First-principles data

Within DFT-r2SCAN, FeTiSiO5 (C2/c) is found to have a net spin moment of 0.0 μB per atom.
Within r2SCAN+D4, As2S3IBr2 (P1) is found to have a mass per unit volume of 3.70 g/cm^3.
Within DFT-PBE, Be2MnN2 (C2/c) is found to have a volume per atom of 8 Å³/atom.
Within DFT-HSE06, NaYCdO3 (C2/m) is found to have a computed band-gap energy of 3.7 eV.
Mg2TcO4 (Imm2) was studied in DFT-PBE, where its net spin moment equals 0.0 μB per atom.
MoMnP (Pnma) was studied in DFT-r2SCAN, where its highest magnetic moment on any atom equals 3.81 Bohr magnetons, its μ_0M_s equals 0.00 T, its absolute DOS spin polarization at EF equals 0.0 % and its E(lowest non-FM order) − E(FM) equals -51 meV per magnetic atom.
Within DFT-PBE, IrTeBr (P3m1) (no spin) is found to have a formation energy of -0.2 eV atom⁻¹.
Experiment gives NaMnO2 (C2/m) a volume of 10.70 Å³/atom (diffraction). Within r2SCAN+U, NaMnO2 (R-3) is found to have a volume per atom of 11 Å³/atom.